When Cr₂ZrGeTe₆ (space group Fdd2) is calculated with r2SCAN+rVV10, the calculated band gap is 0.38 eV.
We ran HSE06 on BiB₄N₄ (space group R-3m) and found that its calculated band gap is 0.00 eV.
When Al₂IrO₅ (space group P-3m1) is calculated with r2SCAN, the calculated band gap is 0.00 eV.
When CsMnIrH₆ (space group P4/nmm) is calculated with r2SCAN, the calculated band gap is 2.03 eV.
Measurements on Hg0.25Cd0.75Te (alloy, F-43m) find an optical gap of 1.03 eV (film, electrodeposited, annealed at 300 C, optical absorption). When ordered Hg₀.₂₅Cd₀.₇₅Te (space group P-43m) is calculated with G0W0 with spin-orbit coupling, the calculated band gap is 0.97 eV.
When Sr₁₂Pb₄Po₃Te₁₃ (space group R-3m) is calculated with HSE06, the calculated band gap is 1.10 eV.
When BaCu₄N₂ (space group P-1) (spin polarisation off) is calculated with r2SCAN, the calculated band gap is 0.00 eV.
When MnRuSi (space group P-62m) is calculated with r2SCAN, the calculated band gap is 0.00 eV.
We ran r2SCAN on Mo₃BN₅ (space group Pbam) and found that its calculated band gap is 0.00 eV.
When MnSnS₂ (space group Pnma) is calculated with r2SCAN+rVV10, the calculated band gap is 1.19 eV.
We ran r2SCAN on HfTi₂N₄ (space group Pnma) and found that its calculated band gap is 0.23 eV.
We ran r2SCAN+U on KMnO₂ (space group Cmcm) and found that its calculated band gap is 2.78 eV.
We ran r2SCAN+rVV10 on Mg₃TiSe₅ (space group P2₁/m) and found that its calculated band gap is 0.59 eV.
When CuAlTeS (space group Cc) is calculated with HSE06, the calculated band gap is 2.49 eV.
We ran HSEsol on NaMgSb (space group P4/nmm) and found that its calculated band gap is 1.57 eV.
We ran r2SCAN on Y₂Pt₅Bi (space group P-3m1) and found that its calculated band gap is 0.00 eV.
We ran G0W0 with spin-orbit coupling on ordered Hg₀.₂₅Cd₀.₇₅S (space group P-43m) and found that its calculated band gap is 1.77 eV.
We ran r2SCAN on Nb₂VN₃ (space group P-3m1) and found that its calculated band gap is 0.00 eV.
When CuSnCl₃ (space group R-3c) is calculated with HSE06, the calculated band gap is 3.02 eV.
In experiments on ZnAl2Se4 (I-4), the band gap is 3.52 eV (at 13 K, by optical spectroscopy, on a single crystal). When spinel zinc aluminum selenide is calculated with DD-r2SCANH with spin-orbit coupling, the calculated band gap is 2.75 eV.
We ran r2SCAN+rVV10 on RuIrO₅ (space group P2₁/c) and found that its calculated band gap is 0.19 eV.
We ran r2SCAN on YCoSi₂ (space group Cmcm) and found that its calculated band gap is 0.00 eV.
When Zr3NbSe8 (space group R-3m) is calculated with r2SCAN+rVV10, the calculated band gap is 0.00 eV.
When K₅Ag₆TbCu₂F₃₂ (space group P2) is calculated with an optimally tuned hybrid (remark: 4f levels left out), the calculated band gap is 6.26 eV.